How well do first-principles methods describe LiBaBi (P63/mmc)?

Lattice constant a: calculated: r2SCAN meta-GGA 5.007 Å; DFT (PBEsol) 4.972 Å; HSE06 hybrid DFT 4.993 Å | expt.: 4.992 Å (single crystal, 200 K, single-crystal X-ray diffraction)
Lattice constant c: calculated: DFT (PBEsol) 8.997 Å; HSE06 hybrid DFT 9.242 Å; r2SCAN meta-GGA 9.258 Å | expt.: 9.079 Å (single crystal, 200 K, single-crystal X-ray diffraction)